First-principles data

compound & space group & case & functional & mean atomic volume [Å3/atom] & observed \\
\hline
cubic PdSe2 & - & -1.5% biaxial strain in the (110) plane & PBEsol & 20 & unstrained PdSe2 (Pbca): volume 21.20 Å³/atom (diffraction) \\
ZrW5N6 & C2/m & - & PBEsol & 11 & - \\
ordered Ta0.5Nb0.5P & Cm, monoclinic & - & PBE & 16 & - \\
herzenbergite (SSn) & - & - & LDA & 23 & volume 24.31 Å³/atom (diffraction) \\
A15 Nb3Sb & - & - & rev-vdW-DF2 & 18 & volume 18.19 Å³/atom (diffraction) \\
BaHfO6SrZr & P4/mmm, tetragonal & - & PBEsol & 14 & - \\
ZrO2 & P42/nmc & at 7.5 GPa & PET-OMat-S+D3(BJ) (machine-learned potential) & 11 & ZrO2 (P42/nmc) at ambient pressure: volume 11.16 Å³/atom (diffraction) \\
Ag2Sn2SrZr & R3m, rhombohedral & -0.8% biaxial strain in the (0001) plane & AM05 & 25 & - \\
CuAu-ordered InGaSb2 & P-4m2 & -1% uniaxial strain along [110] & PBEsol & 31 & - \\
CoLaO2Te & Pmm2, orthorhombic & - & PBE & 19 & - \\
AgPt & Pm, monoclinic & - & MACE-MPA-0 (machine-learned potential) & 17 & - \\
y-O7Si2Y2 & - & - & PBEsol & 13 & volume 12.79 Å³/atom (diffraction) \\
rutile GeO2 & P42/mnm & - & PBEsol+D3(BJ) & 9 & volume 9.20 Å³/atom (diffraction) \\
ordered Ge0.3Si0.7 & R3m, rhombohedral & at 1.5 GPa & MACE-MPA-0 (machine-learned potential) & 21 & - \\
Hg2Te3Zn & C2, monoclinic & - & PBE+D3(BJ) & 29 & - \\
AgCo & P-6m2 & - & PBEsol & 14 & - \\